First-principles data

* zircon-type scandium(III) phosphate, (110)-oriented surface, 4.7 Å slab: SevenNet-l3i5 (machine-learned potential) surface energy 0.76 J/m²
* YLuO3 in P-3m1, Ca substituting for Lu, 1 in 6: revPBE (remark: doubtful: a missing or small moment may come from starting with too little spin, or none) net spin moment of the cell 0.000 μB, largest spin moment on one atom 0.000 μB
* monoclinic disilver carbonate, (001)-oriented surface, 5.0 Å slab: LAK calculated smallest direct gap 2.144 eV
* 15R-zinc(II) sulfide in R3m, (11-20)-oriented surface, 5.7 Å slab: PBE+D3 calculated band gap 2.79 eV [experiment: bulk ZnS (phase not stated): band gap = 3.68 eV (bulk, approximate value)]
* trinickel silicide in P4/mmm, Sb substituting for Si (Sb(Si)), +2% equibiaxial strain parallel to (001), Sb doping level 12.5%: GGA-PBEsol (remark: doubtful: the average over energy may be far from the value at the Fermi level itself, and can even change the other way) density of states within about 0.4 eV of the Fermi level 0.527 states/eV per atom
* LaBiPb₂ in P4/mmm: GGA-PBEsol volume 29.5 Å³ per atom
* MnBi in P63/mmc, (10-10) surface, 3.7 Å film: GGA-PBE mean distance to the nearest neighbour 2.810 Å, distance between the film's outermost nuclei 2.167 Å, shortest distance between two atoms 2.810 Å
* Fe2Ni in Immm, (010) surface, 6.8 Å film: GGA-PBEsol net moment 2.03 μB per atom
* Pb₂Pd₃As in R-3m, neutral Pd on the Pb site (Pd(Pb)), vs. pure elements, 24 atoms/cell: MACE-MPA-0 (machine-learned potential) defect formation energy 0.12 eV
* Ca₃S₂Se in P-6m2, (11-20)-oriented surface, 10.0 Å slab: DFT-LDA calculated band gap 1.91 eV
* Hf2ZrTiO8 in C222: r²SCAN energy of mixing from HfTiO4 and HfZrO4 in the I-4m2 structure 5.561 meV/atom
* Co₂NiSi₆ in P-3m1, (10-10)-oriented surface, 6.5 Å slab: GGA-PBEsol mean distance to the nearest neighbour 2.269 Å, distance between the film's outermost nuclei 5.335 Å, shortest distance between two atoms 2.256 Å
* trigonal barium silicide, neutral interstitial Si (Siᵢ), supercell size: 54 atoms, chemical potential limit: Si-rich: r2SCAN+D4 (remark: doubtful: it includes the strain energy of another functional's geometry) defect formation energy 2.81 eV
* BaAgBi in P6₃/mmc, neutral interstitial H atom (Hᵢ), supercell of 24 atoms: GGA-PBEsol (remark: doubtful) net spin moment of the cell 0.289 μB, largest spin moment on one atom 0.033 μB
* CaHfO₂F₂ in R3m, (11-20)-oriented surface, 5.6 Å slab: HSE06@PBE ionization potential 8.45 eV
* tetragonal tin(II) oxide: DFT-LDA (remark: doubtful: the gap is so narrow that the bands may be crossed or inverted) calculated smallest direct gap 1.906 eV [experiment: smallest direct gap = 2.27 eV]
* tetragonal hafnium dioxide, (100)-oriented surface, 9.0 Å slab: DFT-LDA calculated smallest direct gap 3.261 eV [experiment: bulk HfO2 (monoclinic, P21/c): smallest direct gap = 5.61 eV (powder, 300 K, diffuse reflectance)]
* Hg₂AsI in R3m: PET-OMAD-S (machine-learned potential) shear modulus (Hill average) 6.59 GPa, Young's modulus (Hill average) 18.31 GPa, elastic constant C11 56.84 GPa, elastic constant C12 34.80 GPa, elastic constant C13 10.84 GPa, elastic constant C33 36.18 GPa
* TaNbC in P3m1, neutral Nb vacancy, 27-atom cell: DFT-LDA density of states within about 0.4 eV of the Fermi level 0.499 states/eV per atom
* barium hafnium sulfide in P3m1: GGA-PBEsol energy of formation -1.61 eV per atom
* YCo₂Ge₂ in I4/mmm, Ni substituting for Co (Ni(Co)), 1/10 substitution: LAK (remark: doubtful: it includes the strain energy of another functional's geometry) substitution energy -0.46 eV
* InAlS3 in R-3, neutral In vacancy, 30-atom cell, from the pure elements: MACE-MPA-0 (machine-learned potential) defect formation energy 3.63 eV
* Co₂GeSi in P2₁, (001)-oriented surface, 13.5 Å slab: r²SCAN work function 4.60 eV
* 3R-MoSSe, two-dimensional structure, 2L: r2SCAN+rVV10 (remark: doubtful) electron affinity 4.98 eV
* hcp elemental iron in P6₃/mmc, (0001)-oriented surface, 9.5 Å slab: GGA-PBEsol (remark: doubtful) work function 4.76 eV [experiment: Fe (Im-3m): work function = 4.63 eV (approximate, surface-state dependent, photoelectric effect)]
* molybdenum, (001)-oriented surface, 9.5 Å slab: PW91 density of states within about 0.2 eV of the Fermi level 0.962 states/eV per atom
* Al₂AsPO₈ in I-4: DFT-LDA (remark: doubtful: it includes the strain energy of another functional's geometry) energy of formation -2.56 eV per atom
* InGaAlAs₃ in P3m1: GGA-PBEsol lattice constant a 4.106 Å, lattice constant c 10.09 Å, density 4.918 g/cm³, mean distance to the nearest neighbour 2.481 Å, shortest distance between two atoms 2.446 Å
* Si₄Ge₃C in P-43m: DFT-LDA lattice constant a 5.194 Å
* B2NP in P3m1: r²SCAN calculated band gap 0.64 eV
* SrCo2As2 in I4/mmm, (101) surface, 3.8 Å film: GGA-PBE mean distance to the nearest neighbour 2.443 Å, distance between the film's outermost nuclei 2.832 Å, shortest distance between two atoms 2.278 Å
* InAl₂P₃ in Imm2, (100)-oriented surface, 4.0 Å slab: DFT-LDA calculated smallest direct gap 2.198 eV